Simulation summary

With DD-RSH-CAM, we obtain for FrK2F3 in P-3m1 (-1.2% uniaxial strain along [0001]) a theoretical band-gap energy of 10.85 eV. With DFT (r2SCAN), we obtain for Cd$_{2}$SnPbPSb$_{3}$ in P1, #1 an average volume per atom of 33.2 Å3/atom. Calculations on SrCuO$_{6}$I in P312, #149 (+0.75% uniaxial deformation along [1$\bar{1}$00]) with hybrid DFT (HSE06) (remark: without LO-TO splitting) yield a highest phonon wavenumber at q = 0 (without LO–TO splitting) of 733 cm^-1. With PBEsol+DMFT, we obtain for Zr$_{2}$VAl$_{3}$ in R$\bar{3}$m, #166 (-1.2% uniaxial deformation along [0001]) a highest long-lived on-site d-electron moment in the paramagnetic (PM) phase of 0.916 Bohr magnetons, a largest instantaneous d-shell moment m$_{inst}$ of 2.140 Bohr magnetons and a ratio of the quasiparticle effective mass to the band mass of 1.429. With DFT-PBEsol, we obtain for HfZr$_{2}$SiC$_{4}$ in P3m1, #156 ((11$\bar{2}$0) in-plane biaxial strain of -1.5%) a lowest zone-center optical phonon frequency (negative if imaginary) of 38.65 cm^-1. With N12, we obtain for LaAgBi$_{2}$ in P4/nmm, #129 (remark: doubtful: it relaxed to a cell whose proportions differ from the given one's by over 8%) a lowest zone-center optical phonon frequency (negative if imaginary) of 39.12 cm^-1. With hybrid DFT (HSE06), we obtain for Be$_{5}$NbO$_{6}$ in C2/m, #12 a formation energy from the elements of -1.88 eV per atom. Calculations on Ba$_{3}$MgO in Pm$\bar{3}$m, #221 ((001) in-plane biaxial strain of -1%) with SOGGA yield an average volume per atom of 32.7 Å3/atom. Calculations on KRbGa2F6 in P1 with DFT (r2SCAN) yield an ε$_{s}$ of 5.7. With DFT-PBEsol, we obtain for Ba$_{3}$Y$_{4}$O$_{9}$ in R3, #146 a formation energy from the elements of -3.31 eV per atom. Calculations on TaNbRu$_{2}$ in P4/mmm, #123 with DFT-PBEsol yield an average volume per atom of 15.6 Å3/atom. With DD-r²SCANH, we obtain for Ba$_{3}$TiSn$_{2}$O$_{9}$ in P$\bar{3}$m1, #164 a theoretical minimum vertical band gap of 5.451 eV. With hybrid DFT (HSE06), we obtain for cassiterite (SnO$_{2}$) (under +1.5% shear between [001] and [110]) a theoretical band-gap energy of 2.79 eV. Experiment gives unstrained SnO2 (rutile, P42/mnm) a band gap of 3.5 eV. With DFT-PBEsol, we obtain for V3Fe in Pm-3n (remark: without LO-TO splitting) a highest phonon wavenumber at q = 0 (without LO–TO splitting) of 368 cm^-1. Calculations on K3VO4 in I-42m with DFT-PBEsol yield an average volume per atom of 19.8 Å3/atom. In the lab, it shows a volume of 17.82 Å³/atom (diffraction). With DFT (r2SCAN), we obtain for CsI in P6$_{3}$/mmc, #194 a theoretical band-gap energy of 4.43 eV. In the lab, CsI (B2 (CsCl-type), Pm-3m) shows a band gap of 6.3 eV.